DFT results

[HSE06@PBE] cristobalite-type boron phosphate, (100) biaxial strain, ε = -1.5%: computed smallest direct gap = 9.818 eV
[PBE0@PBE] diamond (carbon), (001) biaxial strain, ε = +0.8%: computed smallest direct gap = 7.400 eV [expt.: unstrained C (Fd-3m): smallest direct gap 7.3 eV (ultraviolet reflectance with Kramers-Kronig analysis)]
[HSE06@PBE] GaAl2N3 in I-4m2: computed smallest direct gap = 4.563 eV [expt.: GaAl2N3 (alloy, P63mc): band gap 4.87 eV (film, optical transmittance and reflectance)]
[mBJ] ceria (cerium dioxide), (001) biaxial strain, ε = +0.75%: computed smallest direct gap = 2.076 eV [expt.: unstrained CeO2 (fluorite, Fm-3m): smallest direct gap 3.37 eV (powder, diffuse reflectance)]
[DFT-PBEsol] CuRhO2 in R-3m, rhombohedral: computed smallest direct gap = 0.381 eV
[PBE0@PBE] B1 magnesia, (110) biaxial strain, ε = +2%: computed smallest direct gap = 6.761 eV [expt.: unstrained MgO (Fm-3m): band gap 7.7 eV (approximate)]
[DFT-PBEsol] 2H-SiC in P63mc, at 6 GPa: computed smallest direct gap = 3.908 eV [expt.: SiC (cubic, F-43m) at ambient pressure: smallest direct gap 6.0 eV (300 K)]
[HSE06@PBE] cubic boron arsenide, +2.4% strain along the [001] axis, no transverse cell relaxation: computed smallest direct gap = 3.942 eV [expt.: unstrained BAs (F-43m): smallest direct gap 4.12 eV (298 K, ellipsometry)]
[DFT-PBEsol] ScAgSe2 in P-3m1, trigonal, (0001) biaxial strain, ε = -0.75%: computed smallest direct gap = 0.929 eV
[GW (G₀W₀@PBE)] cesium calcium hydride in Pm-3m, cubic: computed smallest direct gap = 5.542 eV
[HSE06@PBE] wurtzite gallium(III) nitride, (0001) biaxial strain, ε = -3%: computed smallest direct gap = 3.321 eV [expt.: unstrained GaN (2H, P63mc): band gap 3.4 eV]
[DFT-HSE06] cubic gallium(III) arsenide: computed smallest direct gap = 1.410 eV [expt.: band gap 1.43 eV (sphalerite, at Γ)]